Crystal  Symmetry  Case  Method  Remark  Average volume per atom [Å^3/atom]  experimental value
orthorhombic titanium tantalum oxide TiTaO4  Pmn21, #31  -  PET-OMat-S (machine-learned potential)  -  11.5  -
NiSi  Pmmn  +1.2% uniaxial strain along [010]  r2SCAN  -  11.3  unstrained NiSi (Pnma): volume = 12.09 Å³/atom (diffraction)
trigonal platinum nickel silicide PtNi3Si2  P-3m1, #164  -  SevenNet-0 (machine-learned potential)  -  11.9  -
monoclinic intermetallic Pd2In3  C2/m, #12  at 0.5 GPa  PET-OMat-S (machine-learned potential)  -  20.3  -
hexagonal B4N3As  P-6m2, #187  -  GFN1-xTB (tight binding)  doubtful: it relaxed to a cell whose proportions differ from the given one's by over 8%  10.5  -
Pt3Pd2Ni3Si4  Pm  +0.5% uniaxial strain along [001]  PBE  -  13.6  -
Ruddlesden-Popper SnSr2O4  I4/mmm, #139  under biaxial strain of +1% in the (100) plane  PET-OMAD-S (machine-learned potential)  -  14.9  -
rhombohedral FeAuC2O6  R-3, #148  -  MACE-MPA-0 (machine-learned potential)  not the ground state; doubtful: it relaxed to a cell whose proportions differ from the given one's by over 8%  11.8  -
orthorhombic manganese zinc oxide MnZnO2  Pmc21, #26  under biaxial strain of -1% in the (001) plane  PBE  -  12.9  -
rhombohedral indium aluminum oxide InAlO3  R32, #155  -  LDA  -  10.4  -
cubic calcium magnesium osmium oxide Ca2MgOsO6  Fm-3m, #225  -  MACE-MPA-0 (machine-learned potential)  -  12.1  -
monoclinic SiO2  C2, #5  -3% uniaxial deformation along [010]  BKS (force field)  -  17.4  unstrained SiO2 (P3221): volume = 12.58 Å³/atom (298 K, diffraction)
trigonal ScBP2  P3m1, #156  -  MACE-MPA-0 (machine-learned potential)  doubtful: it relaxed to a cell whose proportions differ from the given one's by over 8%  16.1  -
antiperovskite InY3C  -  under biaxial strain of -2.4% in the (110) plane  PET-OMat-S (machine-learned potential)  -  22.9  -
monoclinic ordered CuIn0.75Ga0.25O2  P2/m, #10  -  MACE-MPA-0 (machine-learned potential)  -  13.6  -
Ga5NSb4  Imm2  -  MACE-MPA-0 (machine-learned potential)  -  25.5  -
orthorhombic ordered Tl3Si0.5Ge0.5F7  Cmmm, #65  at 1.5 GPa  PBEsol  -  16.0  -
trigonal Al2B2N3Sb  P3m1, #156  -  PBE+D3(BJ)  -  14.1  -
CdZnCl2Br2  Cm  +1% biaxial strain in the (100) plane  r²SCAN+D3(BJ)  -  25.3  -
Hf2TiN3  C2/m  -3% uniaxial strain along [001]  LAK  -  11.0  -
InGa2P3  P3m1  -  GFN1-xTB (tight binding)  -  23.5  -
orthorhombic SnTeO5  Amm2, #38  -  PET-OMat-S (machine-learned potential)  -  14.5  -
monoclinic ordered Ga1.5Al1.5N2As  Cm, #8  -  PET-OMat-S (machine-learned potential)  -  14.6  -
MnCoF4  Cmmm  -  PET-OMat-S (machine-learned potential)  -  12.9  -
trigonal TiGeSi2O8  P3m1, #156  at 15 GPa  rSCAN  -  17.6  -
SnSiC2  P3m1  -2.4% biaxial strain in the (0001) plane  MACE-MPA-0 (machine-learned potential)  -  13.0  -
rhombohedral BiFeO3  R3c  -2% uniaxial strain along [1-100]  CHGNet 0.3.0 (machine-learned potential)  -  12.8  unstrained BiFeO3 (R3c): volume = 12.47 Å³/atom (295 K, diffraction)
monoclinic Al4Ga4N7P  Cm, #8  under biaxial strain of -1.2% in the (010) plane  MACE-MPA-0+D3(BJ) (machine-learned potential)  -  11.8  -
rhombohedral ScB3P4  R3m, #160  at 3 GPa  PBE  -  13.6  -
ZrWO5  I4mm  at 10 GPa  MACE-MPA-0 (machine-learned potential)  -  18.2  -
monoclinic silver zirconium chromium fluoride Ag2Zr2CrF14  C2, #5  -  PBE+U  -  15.6  -
BaSrTi2O6  Fm-3m  +0.5% biaxial strain in the (001) plane  rigid-ion Morse (force field)  -  12.5  -